Computed values

Task: estimate the r²SCAN result for La2FeNi9 (space group Immm, orthorhombic).
Answer: ΔEf -0.22 eV atom⁻¹

Q: What does DD-r2SCANH with spin-orbit coupling give for strontium zirconate (space group R-3, rhombohedral)?
A: The DD-r2SCANH minimum direct gap minus fundamental gap is 0.05 eV.

Task: estimate the r²SCAN result for HfMn (space group Pm-3m, cubic).
Answer: total magnetic moment per atom 1.19 Bohr magnetons per atom

Experimentally, NaLa2RuO6 (P21/c) has a volume of 13.24 Å³/atom (diffraction).
Task: estimate the r²SCAN result for double perovskite NaLa2RuO6.
Answer: average volume per atom 13.3 Å3/atom

Q: What does r2SCAN+rVV10 give for CoPtGa2Te6 (space group R3, rhombohedral) (remark: the magnetic order is undecided)?
A: The total magnetic moment per atom is 0.01 Bohr magnetons per atom.

Q: What does r²SCAN give for CrRu6Ga5 (space group Immm, orthorhombic)?
A: The average volume per atom is 13.5 Å3/atom.

Task: estimate the r²SCAN result for LaMg2GaO5 (space group I4/mcm, tetragonal).
Answer: total magnetic moment per atom 0.00 Bohr magnetons per atom

Task: estimate the r2SCAN+rVV10 result for MgSnO (space group P4/mmm).
Answer: ΔEf -1.96 eV atom⁻¹

Q: What does r²SCAN give for the (110) facet of Mg2(CH2O2N)(BO3) (space group Ama2, orthorhombic)?
A: The γ_surf is 0.61 J/m².

Task: estimate the r²SCAN result for NbMoSn2 (space group P-1, triclinic).
Answer: D_calc 8.44 g/cc, energy above the convex hull of competing phases 65 meV/atom, E_coh 4.67 eV atom⁻¹ and density of states at the Fermi level 0.54 per eV per atom

Q: What does r²SCAN give for Ba3Nb16O23 (space group Cmmm)?
A: The average volume per atom is 13.0 Å3/atom.

Task: estimate the r²SCAN result for Sc3GaO4 (space group P-1, triclinic).
Answer: D_calc 4.35 g/cc, energy above the convex hull of competing phases 91 meV/atom, E_coh 6.50 eV atom⁻¹ and density of states at the Fermi level 0.06 per eV per atom

Task: estimate the r²SCAN result for Ti2BC (space group C2/m, monoclinic).
Answer: D_calc 4.58 g/cc, energy above the convex hull of competing phases 21 meV/atom, E_coh 6.74 eV atom⁻¹ and density of states at the Fermi level 0.25 per eV per atom

Q: What does r²SCAN give for calcium zirconium selenide (space group C2/m, monoclinic)?
A: The ΔEf is -1.85 eV atom⁻¹.

Task: estimate the r2SCAN+U result for LaTi3O6 (space group C2/c, monoclinic).
Answer: ΔEf -3.34 eV atom⁻¹

Q: What does r2SCAN+rVV10 give for ordered GaSe0.5S0.5 (space group R3m, rhombohedral)?
A: The D_calc is 4.51 g/cc, the energy above the convex hull of competing phases is 12 meV/atom and the E_coh is 3.67 eV atom⁻¹.

Task: estimate the r²SCAN result for Mg2Zr5O12 (space group P-1, triclinic).
Answer: shear elastic modulus 76 GPa and E-modulus 200 GPa

Q: What does r²SCAN give for InIr2O6 (space group P21/m, monoclinic)?
A: The energy gain of the lowest magnetic state found (collinear or noncollinear) over the trial's own order is 0.0 meV per magnetic atom, the frozen-geometry noncollinear (NCL) energy gain is 0.0 meV per magnetic atom, the energy lowering from the most stable collinear to a non-collinear spin structure is 0.0 meV per magnetic atom, the noncoplanar energy gain ΔE vs. the lowest collinear or coplanar spin arrangement is 0.0 meV per magnetic atom, the energy gain of the most stable spin configuration, collinear or otherwise, over ferromagnetic alignment is 4 meV per magnetic atom and the magnetisation μ₀M with spins free to rotate is 0.00 T.

Measurements on AlN (P63mc) find a formation enthalpy of -75.6 kcal/mol, or -1.64 eV/atom (single crystal, 298.15 K, oxygen combustion calorimetry).
Task: estimate the r²SCAN result for aluminum nitride (space group R-3m, rhombohedral).
Answer: ΔEf -0.56 eV atom⁻¹

Task: estimate the r2SCAN+rVV10 result for CoMn2S3 (space group Cc, monoclinic).
Answer: total magnetic moment per atom 0.00 Bohr magnetons per atom

Q: What does r²SCAN give for Ca4P2Te (space group I-42d)?
A: The shear elastic modulus is 28 GPa and the E-modulus is 69 GPa.

Q: What does r2SCAN+rVV10 give for Sb2SiS6 (space group C2, monoclinic)?
A: The ΔEf is -0.41 eV atom⁻¹.

Q: What does r²SCAN give for Ba3RuP3 (space group C2/m)?
A: The average volume per atom is 28.3 Å3/atom.

Task: estimate the r2SCAN+rVV10 result for GaCrMoTe4 (space group P3, trigonal) (remark: the magnetic order is undecided).
Answer: total magnetic moment per atom 0.47 Bohr magnetons per atom

When MoBr2 (Cmce) is measured, the formation enthalpy is -62.4 kcal/mol (298 K).
Task: estimate the r2SCAN+U+rVV10 result for MoBr2 (space group P21/c).
Answer: ΔEf -0.59 eV atom⁻¹

Q: What does r2SCAN+rVV10 give for Te2Se2O3 (space group P-62c, hexagonal)?
A: The D_calc is 5.03 g/cc, the energy above the convex hull of competing phases is 184 meV/atom and the E_coh is 3.25 eV atom⁻¹.

Task: estimate the r²SCAN result for YPdPt4Al2 (space group I4/mmm, tetragonal).
Answer: total magnetic moment per atom 0.00 Bohr magnetons per atom

Q: What does r²SCAN give for ZrGe2N4 (space group R-3m, rhombohedral)?
A: The total magnetic moment per atom is 0.00 Bohr magnetons per atom.

Task: estimate the r2SCAN+U result for Ni6FeO7 (space group R-3, rhombohedral).
Answer: largest atom-resolved magnetic moment 3.41 μB, μ_0M_s 0.00 T and magnetic energy difference ΔE = E_other − EFM (lowest-energy other order) -100 meV per magnetic atom

Task: estimate the r²SCAN result for Nb5GaSb2 (space group I4/mcm, tetragonal).
Answer: average volume per atom 18.3 Å3/atom

Q: What does r2SCAN+U give for CuCdO2 (space group I41/a)?
A: The ΔEf is -0.96 eV atom⁻¹.

Task: estimate the r²SCAN result for Mn4AsPo2 (space group I4/mmm, tetragonal).
Answer: magnetic energy difference ΔE = E_other − EFM (lowest-energy other order) -278 meV per magnetic atom